HfW2Ge3Si3 in I4mm; r2SCAN; density 10.43 g/cm³; mean distance to the nearest neighbour 2.657 Å; lattice constant a 3.286 Å; lattice constant c 25.00 Å; mean distance from the Hf site to its 10 nearest neighbours 2.833 Å
MnSbO3 in P4mm; rev-vdW-DF2; density 6.057 g/cm³; mean distance to the nearest neighbour 1.986 Å; lattice constant a 3.648 Å; lattice constant c 4.628 Å; mean distance from the Mn site to its 5 nearest neighbours 1.921 Å
Rh2AgCu3 in Pm; PBEsol; density 10.68 g/cm³; mean distance to the nearest neighbour 2.577 Å; lattice constant a 4.570 Å; lattice constant b 2.659 Å; lattice constant c 6.452 Å; β of the conventional cell 90.74 °
MoVP2F2 in P-6m2; r²SCAN+rVV10; density 4.883 g/cm³; mean distance to the nearest neighbour 2.342 Å; lattice constant a 2.747 Å; lattice constant c 12.85 Å; mean distance from the F site to its 3 nearest neighbours 2.232 Å
HfCo3P2 in P6/mmm; PBE; density 9.370 g/cm³; mean distance to the nearest neighbour 2.348 Å; lattice constant a 4.979 Å; lattice constant c 3.444 Å; mean distance from the P site to its 6 nearest neighbours 2.243 Å
SrCaTi2O6 in Imm2; r2SCAN; density 4.559 g/cm³; mean distance to the nearest neighbour 2.039 Å; lattice constant a 5.482 Å; lattice constant b 7.711 Å; lattice constant c 5.505 Å; mean distance from the Ti site to its 6 nearest neighbours 1.960 Å
Fe7Co in Im-3m, under uniaxial strain of -2% in the [110] direction; PBE; density 8.211 g/cm³; mean distance to the nearest neighbour 2.436 Å; shortest distance from Fe to its first shell of neighbours 2.436 Å; longest distance from Fe to its first shell of neighbours 2.472 Å; mean transverse strain 0.606 %
Cu3Ag3Sn2 in Pm; PBEsol; density 9.000 g/cm³; mean distance to the nearest neighbour 2.585 Å; lattice constant a 6.750 Å; lattice constant b 3.019 Å; lattice constant c 6.806 Å; β of the conventional cell 90.49 °
B2 RuAl in Pm-3m, under uniaxial strain of -4.5% in the [001] direction; PBEsol; density 8.197 g/cm³; mean distance to the nearest neighbour 2.566 Å; shortest distance from Ru to its first shell of neighbours 2.566 Å; longest distance from Ru to its first shell of neighbours 2.566 Å; mean transverse strain 1.509 %; vs experiment: unstrained RuAl (CsCl type (B2), Pm-3m): density 7.87 g/cm³ (theoretical density)
Ga4Al3N3As4 in R3m; PBE; density 4.630 g/cm³; mean distance to the nearest neighbour 2.139 Å; lattice constant a 3.686 Å; lattice constant c 64.14 Å; mean distance from the N site to its 4 nearest neighbours 2.122 Å
AuAg9InSb in Pm; PBEsol; density 11.02 g/cm³; mean distance to the nearest neighbour 2.870 Å; lattice constant a 5.868 Å; lattice constant b 4.119 Å; lattice constant c 9.232 Å; β of the conventional cell 108.5 °
CaCNBi in R3m; PBEsol; density 4.953 g/cm³; mean distance to the nearest neighbour 1.762 Å; lattice constant a 4.281 Å; lattice constant c 17.43 Å; mean distance from the Bi site to its first shell of neighbours 2.050 Å
ordered AlP0.5As0.5 in R3m; PBEsol; density 3.064 g/cm³; mean distance to the nearest neighbour 2.393 Å; lattice constant a 3.942 Å; lattice constant c 19.32 Å; mean distance from the As site to its 4 nearest neighbours 2.439 Å
RbCl in P63/mmc; PBEsol; density 2.317 g/cm³; mean distance to the nearest neighbour 3.205 Å; lattice constant a 5.552 Å; lattice constant c 6.492 Å; mean distance from the Rb site to its 4 nearest neighbours 3.216 Å; vs experiment: RbCl (cubic, Fm-3m): density 2.76 g/cm³ (298 K)
Y5N3P2 in R-3m; LDA; density 5.471 g/cm³; mean distance to the nearest neighbour 2.505 Å; lattice constant a 3.567 Å; lattice constant c 45.33 Å; mean distance from the Y site to its first shell of neighbours 2.459 Å
cubic Y2O3 in Ia-3, (001) biaxial strain, ε = -1.5%; PBE; density 5.033 g/cm³; mean distance to the nearest neighbour 2.248 Å; shortest distance from O to its first shell of neighbours 2.241 Å; longest distance from O to its first shell of neighbours 2.343 Å; strain normal to the (001) plane 1.446 %; vs experiment: unstrained Y2O3 (cubic, Ia-3): density 5.03 g/cm³ (X-ray density)
ordered In0.25Ga0.75Te in P3m1; r²SCAN+D3(BJ); density 5.468 g/cm³; mean distance to the nearest neighbour 2.614 Å; lattice constant a 4.129 Å; lattice constant c 17.16 Å; mean distance from the Te site to its 3 nearest neighbours 2.712 Å
FeMn3Zn4 in P4/mmm; PBEsol; density 8.012 g/cm³; mean distance to the nearest neighbour 2.583 Å; lattice constant a 5.282 Å; lattice constant c 3.582 Å; mean distance from the Fe site to its 8 nearest neighbours 2.579 Å
B1 YBi; PBEsol; density 8.159 g/cm³; mean distance to the nearest neighbour 3.118 Å; lattice constant a 6.236 Å; mean distance from the Y site to its 6 nearest neighbours 3.118 Å; vs experiment: a = 6.261 Å
PtAu2 in I4/mmm; PBE; density 19.10 g/cm³; mean distance to the nearest neighbour 2.867 Å; lattice constant a 2.886 Å; lattice constant c 12.29 Å; mean distance from the Au site to its 12 nearest neighbours 2.898 Å
V3NbC4 in P4/mmm; PBE; density 6.290 g/cm³; mean distance to the nearest neighbour 2.065 Å; lattice constant a 3.023 Å; lattice constant c 8.486 Å; mean distance from the V site to its 6 nearest neighbours 2.125 Å
TaIrSi2 in Pmn21; PBE; density 12.27 g/cm³; mean distance to the nearest neighbour 2.544 Å; lattice constant a 4.131 Å; lattice constant b 5.594 Å; lattice constant c 5.029 Å; mean distance from the Ta site to its 15 nearest neighbours 2.975 Å
EuGe2-type CaSi2 in P-3m1; PBE; density 2.471 g/cm³; mean distance to the nearest neighbour 2.613 Å; lattice constant a 3.891 Å; lattice constant c 4.933 Å; mean distance from the Ca site to its 6 nearest neighbours 3.035 Å; vs experiment: a = 3.85, c = 5.2 Å (diffraction); CaSi2 (R-3m): density 2.5 g/cm³ (298 K)
FeBC in P63mc; PBE; density 5.406 g/cm³; mean distance to the nearest neighbour 1.750 Å; lattice constant a 2.724 Å
rutile TaO2; PBEsol; density 10.11 g/cm³; mean distance to the nearest neighbour 2.008 Å; lattice constant a 4.952 Å; lattice constant c 2.853 Å; mean distance from the Ta site to its 6 nearest neighbours 2.046 Å; vs experiment: density 10 g/cm³ (tetragonal, 298 K), a = 4.709, c = 3.065 Å (tetragonal)
LuPrSn6 in P4/mmm; PBE; density 8.110 g/cm³; mean distance to the nearest neighbour 3.309 Å; lattice constant a 4.743 Å; lattice constant c 9.358 Å; mean distance from the Pr site to its 12 nearest neighbours 3.364 Å
In3Al2N4Sb in Cm; PBEsol; density 5.955 g/cm³; mean distance to the nearest neighbour 2.073 Å; lattice constant a 18.36 Å; lattice constant b 3.492 Å; lattice constant c 5.179 Å; β of the conventional cell 104.6 °
LaAlO3 in Imma; PBEsol; density 6.583 g/cm³; mean distance to the nearest neighbour 2.010 Å; lattice constant a 5.339 Å; lattice constant b 7.539 Å; lattice constant c 5.362 Å; mean distance from the Al site to its 6 nearest neighbours 1.899 Å; vs experiment: LaAlO3 (pseudocubic perovskite, R-3c): density 6.51 g/cm³ (single crystal, 298 K)
ordered Cd0.5Hg0.5Te in P3m1; PBEsol; density 6.846 g/cm³; mean distance to the nearest neighbour 2.816 Å; lattice constant a 4.596 Å; lattice constant c 7.533 Å; mean distance from the Te site to its 4 nearest neighbours 2.818 Å
Zn7Se2Te5 in R3m; PBE; density 5.345 g/cm³; mean distance to the nearest neighbour 2.592 Å; lattice constant a 4.289 Å; lattice constant c 73.35 Å; mean distance from the Zn site to its 4 nearest neighbours 2.625 Å
dhcp Au; PBE; density 18.21 g/cm³; mean distance to the nearest neighbour 2.913 Å; lattice constant a 2.913 Å; lattice constant c 9.775 Å; mean distance from the Au site to its 12 nearest neighbours 2.940 Å; vs experiment: Au (ccp, Fm-3m): density 19.32 g/cm³ (293 K)
InAlPAs in R3m; PBEsol; density 4.276 g/cm³; mean distance to the nearest neighbour 2.470 Å; lattice constant a 4.073 Å; lattice constant c 20.09 Å; mean distance from the As site to its 4 nearest neighbours 2.535 Å